Neutral antisite In on the P sublattice (InP) (site 5 of 6) in InGaAl₄P₆ [P3m1, No. 156] (36-atom cell, from the pure elements) was studied in PBEsol, where its formation energy equals 4.10 eV. Within r²SCAN+SOC, a Hf dopant on a Ta site (HfTa) in TaIr₂Cu [P4/mmm, No. 123] (1 in 8) (remark: doubtful: it includes the strain energy of another functional's geometry) is found to have a substitution energy E_sub of -1.06 eV. Neutral antisite Al on the Ru sublattice (AlRu) in RuPtAl₂ [P4/mmm, No. 123] (32-atom cell) was studied in WC, where its average DOS within approximately ±0.4 eV of the Fermi level equals 0.252 states/eV per atom. Within HSE03, BaCaCoWO₆ [F4̄3m, No. 216] is found to have a maximum spin magnetic moment on a single atom of 2.731 μB. the (101) Sc₅Si₃ surface [I4/mcm, No. 140] (9.5 Å film) was studied in r2SCAN, where its specific surface energy equals 1.35 J/m2. Within PBEsol+DMFT, the (100) HfCoPt₂ surface [I4/mmm, No. 139] (3.9 Å film) is found to have a largest local d moment surviving at long times in the paramagnet of 0.929 μB, a largest equal-time local magnetic moment of any d shell of 1.656 μB and a m*/m_band of 2.186. Within r2SCAN, ZrRhPdAl [I4̄m2, No. 119] is found to have a cell volume per atom of 16.0 Å3/atom. P substituting for S (site 1 of 3) in wurtzite-stannite Cu2ZnGeS4 [Pmn21] (1 in 16) was studied in r2SCAN, where its lattice constant a equals 7.380 angstrom, its unit-cell edge length b equals 6.504 angstrom, its c-axis lattice parameter equals 6.189 angstrom, its average distance from the impurity site to the 4 nearest atoms equals 2.253 angstrom and its relative change in volume per atom equals 0.200 %. Within PBE0, a Ta dopant on a Ge site (TaGe) in wurtzite-derived magnesium germanium nitride (1 in 8) (remark: doubtful: the moment doesn't fit the electron count, so bands are partly filled on this k-mesh) is found to have a computed width of the largest electronic gap close to E_F of 3.773 eV, a computed energy separation between the highest filled and lowest empty states of 0.000 eV, a total magnetization of the cell of 0.750 μB and a maximum spin magnetic moment on a single atom of 0.518 μB. When MgGeN2 (Pna21) is measured, the band gap is 4.28 eV (film, optical transmittance). SmZn₂Al₂ [I4/mmm, No. 139] was studied in HISS (remark: not the ground state), where its average DOS within approximately ±0.4 eV of the Fermi level equals 0.341 states/eV per atom, its spin polarization near the Fermi level equals 13.49 % and its maximum spin magnetic moment on a single atom equals 5.850 μB. Within HSE06, Bi substituting for Sn (site 1 of 2) in Pd12CuSn3 [P4/mmm] (1 in 6) is found to have an average DOS within approximately ±0.4 eV of the Fermi level of 0.454 states/eV per atom. Within DSH, an Ir dopant on a Ga site (IrGa) in InGaZnO₄ (IGZO) [R3m, No. 160] (1 in 4) (remark: doubtful: differences from other cells or methods may come from unequal k-meshes, smearings or other settings) is found to have a maximum spin magnetic moment on a single atom of 1.517 μB. Within HSE06, Pb substituting for Au in L10 AuCu [P4/mmm] (1 in 16) (remark: doubtful: it includes the strain energy of another functional's geometry) is found to have a substitution energy E_sub of 0.83 eV. The (110) surface of La2O [P4/mmm] (12.8 Å film) was studied in HSE06, where its electron work function equals 2.37 eV. TaW₇ [R3̄m, No. 166] was studied in r2SCAN, where its lattice constant a equals 9.002 angstrom and its c-axis lattice parameter equals 11.03 angstrom. La4Ag3Au [P4/mmm] was studied in r2SCAN, where its cell volume per atom equals 27.5 Å3/atom.